DFT results

Crystal  Space group  Functional  Result  measured
Si7Ge  P-43m  PET-OMat-S (machine-learned potential)  shear modulus (Hill average) 58.85 GPa; Young's modulus (Hill average) 143.1 GPa; energy of mixing from Ge and Si in the Fd-3m structure 7.974 meV/atom; Poisson's ratio (Hill average) 0.215; Vickers hardness (empirical estimate) 8.886 GPa; longitudinal speed of sound in a polycrystal 7.765 km/s  -
In4AlGaN6  Cm  PET-OMat-S (machine-learned potential)  shear modulus (Hill average) 67.03 GPa; Young's modulus (Hill average) 172.5 GPa; highest zone-centre vibration of the computed cell 665.5 cm⁻¹; energy of mixing from In2GaN3 and In2AlN3 in the Cmc21 structure 1.286 meV/atom  -
CdHgZnTe3  Cm  MACE-MPA-0 (machine-learned potential)  shear modulus (Hill average) 14.98 GPa; Young's modulus (Hill average) 39.62 GPa; Poisson's ratio (Hill average) 0.323; longitudinal speed of sound in a polycrystal 3.054 km/s; transverse speed of sound in a polycrystal 1.563 km/s; elastic Debye temperature 160.3 K  -
Al1 B2 In3 P3 Sb3  P31m, no. 157  PET-OMat-S (machine-learned potential)  shear modulus (Hill average) 20.64 GPa; Young's modulus (Hill average) 55.83 GPa; highest zone-centre vibration of the computed cell 614.5 cm⁻¹; energy of mixing from InAlPSb and InBPSb in the P3m1 structure -14.33 meV/atom; Poisson's ratio (Hill average) 0.352; Vickers hardness (empirical estimate) 3.117 GPa  -
Cl6 Cs1 Pd1 Rb1  F4̄3m, no. 216  DFT-PBEsol  shear modulus (Hill average) 7.09 GPa; Young's modulus (Hill average) 17.87 GPa; highest zone-centre vibration of the computed cell 339.9 cm⁻¹; energy of mixing from Cs2PdCl6 and Rb2PdCl6 in the Fm-3m structure 2.399 meV/atom; Poisson's ratio (Hill average) 0.260; longitudinal speed of sound in a polycrystal 2.481 km/s  -
Sb2SeSTe  P2/m  PET-MAD-S 1.6+D3(BJ) (machine-learned potential)  shear modulus (Hill average) 19.67 GPa; Young's modulus (Hill average) 49.93 GPa; highest zone-centre vibration of the computed cell 248.5 cm⁻¹; energy of mixing from Sb2Se2Te and Sb2S2Te in the R-3m structure 1.294 meV/atom; Poisson's ratio (Hill average) 0.270  -
ordered Sn₀.₅Si₀.₁₂₅Ge₀.₃₇₅O₂  Immm, no. 71  rigid-ion Morse (force field)  shear modulus (Hill average) 132.2 GPa; Young's modulus (Hill average) 337.2 GPa; highest zone-centre vibration of the computed cell 926.8 cm⁻¹; energy of mixing from SnGeO4 and SnSiO4 in the Cmmm structure 4.472 meV/atom  -
Ge2SiC3  Cm  DFT-PBE  shear modulus (Hill average) 135.4 GPa; Young's modulus (Hill average) 322.0 GPa; Poisson's ratio (Hill average) 0.189; Vickers hardness (empirical estimate) 20.45 GPa; longitudinal speed of sound in a polycrystal 8.525 km/s; transverse speed of sound in a polycrystal 5.280 km/s  -
Li2CdGeO4  Pmn21  DFT-PBEsol  shear modulus (Hill average) 34.95 GPa; Young's modulus (Hill average) 91.51 GPa  -
Ag1 Zn1 Zr4  Cmmm, no. 65  PET-OMAD-S (machine-learned potential)  shear modulus (Hill average) 25.78 GPa; Young's modulus (Hill average) 71.01 GPa; highest zone-centre vibration of the computed cell 197.8 cm⁻¹; energy of mixing from ZnZr2 and AgZr2 in the I4/mmm structure 9.635 meV/atom; Poisson's ratio (Hill average) 0.377; longitudinal speed of sound in a polycrystal 4.207 km/s  -
Fe3CoPdNi  Amm2  EAM (force field)  shear modulus (Hill average) 44.91 GPa; Young's modulus (Hill average) 122.2 GPa; Poisson's ratio (Hill average) 0.360; longitudinal speed of sound in a polycrystal 4.795 km/s; transverse speed of sound in a polycrystal 2.241 km/s; elastic Debye temperature 327.0 K  -
cubic BaSnO₃  -  rigid-ion Morse (force field)  shear modulus (Hill average) 92.24 GPa; Young's modulus (Hill average) 230.7 GPa; elastic constant C11 267.3 GPa; elastic constant C12 97.53 GPa; elastic constant C44 97.49 GPa; Poisson's ratio (Hill average) 0.251  shear modulus = 99.9 GPa (cubic, ceramic, 298 K, about 95% dense), Young's modulus = 244 GPa (powder, ultrasonic pulse-echo), Poisson's ratio = 0.22 (cubic, ceramic, 298 K, about 95% dense, derived from measured E and G)
Cl2 I2 Tl2 Zn1  P2₁, no. 4  AM05  shear modulus (Hill average) 5.19 GPa; Young's modulus (Hill average) 13.84 GPa; highest zone-centre vibration of the computed cell 294.6 cm⁻¹; energy of mixing from Tl2ZnI4 and Tl2ZnCl4 in the P21 structure 5.934 meV/atom; Poisson's ratio (Hill average) 0.333; longitudinal speed of sound in a polycrystal 1.914 km/s  -
S4 Sn1 Ti1  Imma, no. 74  DFT (LDA)  shear modulus (Hill average) 26.42 GPa; Young's modulus (Hill average) 66.54 GPa; Poisson's ratio (Hill average) 0.259; longitudinal speed of sound in a polycrystal 4.538 km/s; transverse speed of sound in a polycrystal 2.587 km/s; elastic Debye temperature 311.9 K  -
ordered ZnTe₀.₇₅Se₀.₂₅  P4̄3m, no. 215  Stillinger-Weber (force field)  shear modulus (Hill average) 25.77 GPa; Young's modulus (Hill average) 68.21 GPa; highest zone-centre vibration of the computed cell 301.7 cm⁻¹; energy of mixing from ZnTe and ZnSe in the F-43m structure 10.24 meV/atom  -
As1 Cl5 Mg4  P6̄2m, no. 189  DFT-PBEsol  shear modulus (Hill average) 10.93 GPa; Young's modulus (Hill average) 29.63 GPa; elastic constant C11 45.70 GPa; elastic constant C12 38.45 GPa; elastic constant C13 12.97 GPa; elastic constant C33 88.99 GPa  -